First-principles data

At the DFT (PBE) level, Co2NiSi6 [I4/mmm] (-2.4% biaxial strain in the (001) plane) shows a volume of 12.7 Å³ per atom. According to PBE+D3, Ag2HgSiTe4 [I-42m] has a volume of 31.3 Å³ per atom. Experiment gives NbGa3 (I4/mmm) a volume of 15.69 Å³/atom (diffraction). At the PET-MAD-S 1.6 (machine-learned potential) level, TiAl3-type NbGa3 shows a volume of 15.7 Å³ per atom. Measurements on VSi2 (P6422) find a volume of 12.82 Å³/atom (diffraction). According to DFT (PBE), C40 vanadium disilicide has a volume of 12.8 Å³ per atom. Experimentally, CdCl2 (R-3m) has a volume of 24.94 Å³/atom (diffraction). According to DFT (LDA), CdCl2 [P-4m2] (remark: doubtful: it relaxed to a cell whose proportions differ from the given one's by over 8%) has a volume of 24.4 Å³ per atom. According to AM05, La4SbAs3 [Pm-3m] has a volume of 30.1 Å³ per atom. Experimentally, unstrained Sb2SeTe2 (R-3m) has a volume of 30.32 Å³/atom (302 K, diffraction). At the PBE+D3(BJ) level, tetradymite-type Sb2SeTe2 [R-3m, no. 166] ((0001) biaxial strain, ε = +2.25%) shows a volume of 30.3 Å³ per atom. According to MACE-MPA-0+D3(BJ) (machine-learned potential), PbSiN2 [P3m1, no. 156] has a volume of 15.9 Å³ per atom. According to DFT (PBE), CoNi3Al4 [R3, no. 146] has a volume of 12.4 Å³ per atom. According to DFT (PBE), TaCrMoC3 [P3m1] (-2% biaxial strain in the (0001) plane) has a volume of 9.9 Å³ per atom. At the Tersoff (force field) level, SiGe7 [P-43m, no. 215] ((110) biaxial strain, ε = -2%) shows a volume of 21.6 Å³ per atom. Experiment gives VF2 (P42/mnm) a volume of 12.44 Å³/atom (diffraction). At the PBE+U level, rutile-type vanadium(II) fluoride shows a volume of 13.3 Å³ per atom. At the MACE-MPA-0 (machine-learned potential) level, MgZnO2 [Cm] (Cm order with 56% unlike pairs) shows a volume of 12.3 Å³ per atom. At the PET-MAD-S 1.6 (machine-learned potential) level, CuAl5 [P-3m1] shows a volume of 15.2 Å³ per atom. According to DFT (PBE), MnFe3 [C2/m] has a volume of 10.3 Å³ per atom. At the DFT (PBEsol) level, HfTaN2 [P-3m1] shows a volume of 11.2 Å³ per atom. At the DFT (LDA) level, NbMo [Cmmm, no. 65] shows a volume of 16.0 Å³ per atom. At the PBE+U level, EuCa4Zn5Ge5 [P3m1, no. 156] shows a volume of 22.9 Å³ per atom. According to LAK, Cs2CdSeSO6 [R3m, no. 160] (at 3 GPa) has a volume of 17.5 Å³ per atom. According to DFT (PBEsol), B3PAs2 [Imm2, no. 44] ((100) biaxial strain, ε = +1.6%) has a volume of 13.3 Å³ per atom. According to MACE-MPA-0 (machine-learned potential), Ta3NbO10 [Pm, no. 6] (under uniaxial strain of +1% in the [010] direction) has a volume of 14.4 Å³ per atom. According to PET-OMAD-S (machine-learned potential), Hf3GeO8 [P-4m2] has a volume of 10.7 Å³ per atom. According to GFN1-xTB (tight binding), B2NP [R3m, no. 160] ((0001) biaxial strain, ε = +3%) has a volume of 9.4 Å³ per atom. At the DFT (PBEsol) level, BaCaNI [Pmm2] shows a volume of 32.5 Å³ per atom. According to PET-MAD-S 1.6 (machine-learned potential), HfZr2V2N5 [R-3m, no. 166] has a volume of 10.7 Å³ per atom. According to SevenNet-0 (machine-learned potential), BaInO2I [Cmcm, no. 63] has a volume of 26.8 Å³ per atom. According to DFT (r2SCAN), Sr2ZrTiO6 [Pmm2, no. 25] has a volume of 13.3 Å³ per atom. According to PET-MAD-S 1.6 (machine-learned potential), Pb2HfTiO6 [Pmm2, no. 25] ((100) biaxial strain, ε = +1.2%) has a volume of 13.7 Å³ per atom. At the DFT (PBE) level, InGa3Al2P6 [Cm, no. 8] shows a volume of 21.7 Å³ per atom. According to DFT (r2SCAN), cubic titanium trialuminide has a volume of 15.5 Å³ per atom. Measurements on K2PtI6 (P4/mnc) find a volume of 37.90 Å³/atom (diffraction). According to TPSS, K2PtI6 [Fm-3m] has a volume of 41.4 Å³ per atom. Experiment gives TaVO5 (Pnma) a volume of 16.19 Å³/atom (diffraction). According to DFT (PBEsol), TaVO5 [Pmm2] has a volume of 12.9 Å³ per atom.